Q: What does r²SCAN+rVV10 give for Ge1 Rh8 (space group No. 139) ((110) plane strained biaxially by +3%)?
A: The electronic density of states near the Fermi level (within about 0.2 eV) is 1.348 states/eV per atom.

Q: What does SevenNet-l3i5 (machine-learned potential) give for Fe3 Ni2 Pt1 (space group No. 156)?
A: The B<sub>0</sub> is 204 GPa.

Task: estimate the DFT (r2SCAN) result for Ge4 Se1 Te3 (space group No. 6) (uniaxial strain ∥ [100]: -1.6%).
Answer: hole eff. mass (directional harmonic avg.) 0.117 m0

Task: estimate the hybrid DFT (HSE06) result for A15 V<sub>3</sub>Pd (space group No. 223) (uniaxial strain ∥ [111]: +1.5%).
Answer: volume per atom 13.5 Å^3/atom
As measured, unstrained V3Pd (Pm-3n) has a volume of 13.96 Å³/atom (diffraction).

Task: estimate the hybrid DFT (HSE06) result for Ge1 Ta1 Y1 (space group No. 129).
Answer: c<sub>33</sub> 202.8 GPa, c<sub>44</sub> 70.89 GPa and Hill-averaged Poisson ratio 0.294

Task: estimate the hybrid DFT (HSE06) result for In2Al4N3As3 (space group P3m1) (+1.5% shear strain between [0001] and [1-100]).
Answer: electronic density of states near the Fermi level (within about 0.4 eV) 0.044 states/eV per atom

Task: estimate the DFT (PBEsol) result for MgZn5S6 (space group C222) (-3% uniaxial strain along [001]).
Answer: hole eff. mass (directional harmonic avg.) 0.421 m0, median optical transition energy 6.212 eV, strain energy per atom 2.767 meV/atom and uniaxial normal stress (compression negative) -1.409 GPa

Task: estimate the DFT (PBEsol) result for Be3 Pb3 S2 Se4 (space group No. 8) (+1.5% [010] uniaxial strain, lateral dimensions fixed).
Answer: threshold energy for strong absorption (10 per micrometer) 1.866 eV, reflectivity at 589 nm 33.05 %, n(589 nm) 3.584, absorption index k at 589 nm 0.632, n(193 nm) 1.617 and absorption index k at 193 nm 2.063

Task: estimate the r²SCAN+D3(BJ) result for C<sub>9</sub>H<sub>7</sub>P<sub>3</sub> (space group No. 2) (remark: doubtful: the cell isn't fully relaxed).
Answer: hole eff. mass (directional harmonic avg.) 2.047 m0

Q: What does r²SCAN+rVV10+SOC give for Ag7 F31 Zr6 (space group No. 148)?
A: The calculated E<sub>g</sub>^dir is 3.139 eV.

Q: What does SevenNet-0 (machine-learned potential) give for BaAl2TiO6 (space group P4/mmm)?
A: The E<sub>f</sub> is -2.56 eV atom⁻¹.

Q: What does DFT (PBEsol) give for Ba2 Br2 Fe2 O1 Se2 (space group No. 139)?
A: The volume per atom is 22.2 Å^3/atom.

Task: estimate the DFT (PBEsol) result for Ni3 W1 (space group No. 11).
Answer: calculated E<sub>g</sub> 0.00 eV

Q: What does DFT (PBEsol) give for Co1 Cu2 Sn1 (space group No. 216)?
A: The E<sub>f</sub> is 0.08 eV atom⁻¹.

Task: estimate the HSEsol result for Pd1 Si1 Ti1 (space group No. 189).
Answer: volume per atom 14.3 Å^3/atom

Task: estimate the DFT-LDA result for Al1 Ga1 P2 (space group No. 156).
Answer: hole eff. mass (directional harmonic avg.) 0.321 m0

Q: What does DFT (PBEsol) give for Ti6Ga2N (space group Fm-3m)?
A: The electronic density of states near the Fermi level (within about 0.2 eV) is 1.343 states/eV per atom.

Q: What does DFT (r2SCAN) give for C4 Nb6 Ta1 W1 (space group No. 156) (at 8 GPa)?
A: The lattice parameter along the a axis is 3.090 Å, the lattice parameter c is 19.51 Å, the ρ is 9.990 g/cm³, the mean nearest-neighbour distance is 2.165 Å, the minimum first-shell distance around Ta is 2.167 Å and the longest Ta–X distance (X = first-shell neighbor) is 2.167 Å.

Task: estimate the MACE-MPA-0 (machine-learned potential) result for Ag6 Ca1 Ga2 (space group No. 123) (remark: doubtful: it relaxed to a cell whose proportions differ from the given one's by over 8%).
Answer: polycrystalline shear modulus in the Voigt-Reuss-Hill approximation 16.86 GPa, E<sub>VRH</sub> 46.05 GPa, c<sub>11</sub> 77.78 GPa, c<sub>12</sub> 32.83 GPa, c<sub>13</sub> 59.79 GPa and c<sub>33</sub> 80.04 GPa

Q: What does DFT (r2SCAN) give for Ge2 O7 Sr3 (space group No. 139) (uniaxial strain ∥ [110]: +1.5%)?
A: The volume per atom is 12.3 Å^3/atom.

Task: estimate the BLYP result for Ga2BN3 (space group Imm2).
Answer: average electron effective mass 0.30 m0

Q: What does hybrid DFT (HSE06) give for Co1 W1 (space group No. 221) (remark: not the ground state)?
A: The calculated E<sub>g</sub> is 0.00 eV.

Q: What does DFT (r2SCAN) give for Ge1 Ni6 Si1 (space group No. 166) (uniaxial strain ∥ [0001]: +1.5%)?
A: The lattice parameter along the a axis is 4.933 Å, the lattice parameter c is 24.61 Å, the ρ is 8.699 g/cm³, the mean nearest-neighbour distance is 2.452 Å, the minimum first-shell distance around Ni is 2.447 Å and the longest Ni–X distance (X = first-shell neighbor) is 2.541 Å.

Task: estimate the DFT-LDA result for Cu1 In1 Sn6 (space group No. 148) (uniaxial strain ∥ [1-100]: -1.2%).
Answer: calculated E<sub>g</sub> 0.00 eV